La₃Bi₂S (lanthanum bismuth sulfide) (P3̄m1, no. 164)
functional: PBEsol
V/N: 31.4 A^3/atom

BSSe₂Y₄ (Cmmm, no. 65)
functional: HSEsol
V/N: 21.7 A^3/atom

Ge₂In₂O₇ (Fd3̄m, no. 227)
functional: PBEsol
V/N: 10.6 A^3/atom
measured: Ge2In2O7 (C2/m): volume 12.54 Å³/atom (diffraction)

Ge₅Si (C2/m, no. 12)
functional: PBEsol
V/N: 22.3 A^3/atom